Bi₂AlS₄Br (C2/m, no. 12), (2 0 3̄) slab / r2SCAN+D4 / surface energy: 0.29 J/m²
VNi₆Ge (P4/mmm, no. 123) / DFT (r2SCAN) / volume: 11.0 Å³ per atom
V₂FeB₂ (P4/mbm, no. 127), (2 0 1) slab / DFT (r2SCAN) (remark: on (201), with the saddle 0.33 eV below the gas) / barrier to splitting gaseous NH3 in r2SCAN: 0.00 eV
BaSr₂O₃ (P3̄m1, no. 164), substrate: GaN(0001) / DFT (r2SCAN) / strain at the best simple match to GaN(0001): 14.7 % / strain at the best match to GaN(0001) that keeps its symmetry: 1.5 % / strain at the best simple match to GaN(0001) that keeps its symmetry: 14.7 % / smallest cell that fits GaN(0001) within 2%: 35 Å²
Ba₇Zn₈Hf(CO₃)₈F₁₆ (P1, no. 1) / DFT (r2SCAN) / shear modulus: 24 GPa / Young's modulus: 62 GPa
Cu₅S₄ (I4̄2m, no. 121), (1 1 2) slab / RPBE / surface energy: 0.23 J/m²
TlHgAs3S6 (P21/c) / r2SCAN+rVV10 / bulk modulus: 21 GPa
Tl₂GeSe₃ (P1̄, no. 2) / hybrid DFT (HSE06) / calculated least direct gap: 1.98 eV; vs measured: band gap = 1.7 eV (triclinic)
Ba₃CoO₅ (I4/mcm, no. 140) / hybrid DFT (HSE06) / calculated least direct gap: 2.16 eV / density: 5.92 g/cm³ / energy above competing phases: -2 meV/atom
Al₂TeSe₂ (I4₁md, no. 109) / r2SCAN+rVV10 / density: 4.00 g/cm³ / energy above competing phases: -15 meV/atom / cohesive energy: 3.93 eV/atom
V₂Mn₃Ga (P3̄m1, no. 164) / DFT (r2SCAN) / volume: 13.5 Å³ per atom
SrBiFeTiO₆ (R3, no. 146) / r2SCAN+U / largest atomic moment: 3.97 μB / magnetisation: 0.00 T / lead of parallel spins over the best other order: -13 meV per magnetic atom
Na (Im-3m) / DFT (r2SCAN) / formation energy: 0.00 eV per atom
1T-nickel ditelluride / r2SCAN+rVV10 / density: 7.66 g/cm³ / energy above competing phases: -22 meV/atom / cohesive energy: 3.52 eV/atom / states at Fermi level: 0.51 per eV per atom; vs measured: density = 7.72 g/cm³ (directly measured)
Li₂SrSnSe₄ (I4̄2m, no. 121) / DFT (r2SCAN) / density: 4.32 g/cm³ / energy above competing phases: -8 meV/atom / cohesive energy: 3.61 eV/atom
chalcopyrite magnesium silicon nitride (I4̄2d, no. 122), (1 0 2) slab / DFT (r2SCAN) / surface energy: 2.38 J/m²
ordered Cd₀.₈Zn₀.₂S (R3m, no. 160), (112̄0) slab / DFT (r2SCAN) / surface energy: 0.43 J/m²
Li₅NbO₅ (C2/m, no. 12), ion: O, by: vacancy, directions: 1 / a search for hops corrected in HSE06 (with a learned potential, which alone relaxed some or all structures) (remark: here with no correction for the supercell's size) / migration barrier for O by vacancies along the easiest path, by HSE06: 0.83 eV
Ca₃ZnMnO₆ (R3̄c, no. 167), (112̄0) slab / r2SCAN+rVV10 / semilocal electron affinity: 1.17 eV / semilocal ionisation energy: 4.17 eV
Ag₁₆BiAl₁₅Te₈Se₂₄ (P1, no. 1) / HSEsol / formation energy: -0.63 eV per atom
V3C (Cmcm), (010) surface / DFT (r2SCAN) / surface energy: 2.60 J/m²
ordered W₀.₅Mo₀.₅ (Fd3̄m, no. 227), dilute Ag solute / DFT (r2SCAN) / heat of solution of Ag: 2.33 eV / heat of solution of Ag at saturation: 2.33 eV / change of volume by one atom of Ag: 0.9 Å³
γ-copper(I) iodide, (1 0 0) slab / r2SCAN+rVV10 (remark: about 0.4 eV less on a face of like energy) / semilocal electron affinity: 3.52 eV / semilocal ionisation energy: 5.19 eV; vs measured: CuI (F-43m): electron affinity = 2.1 eV, ionisation energy = 6 eV (photoemission threshold)
Y₁₅NiSe₁₆S₁₆ (P1, no. 1) / hybrid DFT (HSE06) / calculated band gap: 0.83 eV
Fe₂Co₃ (I4/mmm, no. 139), (1 0 5) slab / DFT (r2SCAN) / surface energy: 2.67 J/m²
ZnAlSbTe (R3m, no. 160) / hybrid DFT (HSE06) / calculated least direct gap: 1.91 eV / calculated band gap with spin-orbit coupling: 1.69 eV
Mn₅Co₆Ge (Immm, no. 71), V_{Co}⁰ / DFT (r2SCAN) / change of the net moment by a vacancy: 2.93 μB
rock-salt barium oxide (Fm3̄m, no. 225), (1 0 0) slab, on: cation / DFT (r2SCAN) (remark: with the NH3 split) / adsorption energy of NH3 on a metal or metalloid ion: -0.66 eV
rock-salt HgTe (Fm-3m) / r2SCAN+rVV10 / volume: 27.6 Å³ per atom; vs measured: HgTe (F-43m): volume = 33.70 Å³/atom (diffraction)
ScTiB₄ (P6/mmm, no. 191) / DFT (r2SCAN) / shear modulus: 240 GPa / Young's modulus: 530 GPa
ordered Hf₀.₂₅Ti₀.₇₅C (R3̄m, no. 166) / DFT (r2SCAN) / shear modulus: 189 GPa / Young's modulus: 455 GPa
calcium metaniobate (Pm3̄, no. 200) / hybrid DFT (HSE06) / calculated least direct gap: 3.24 eV / calculated band gap with spin-orbit coupling: 3.20 eV / density: 4.56 g/cm³ / energy above competing phases: 104 meV/atom; vs measured: CaNb2O6 (orthorhombic, Pbcn): density = 4.7 g/cm³ (single crystal, directly measured, not X-ray, direct density measurement)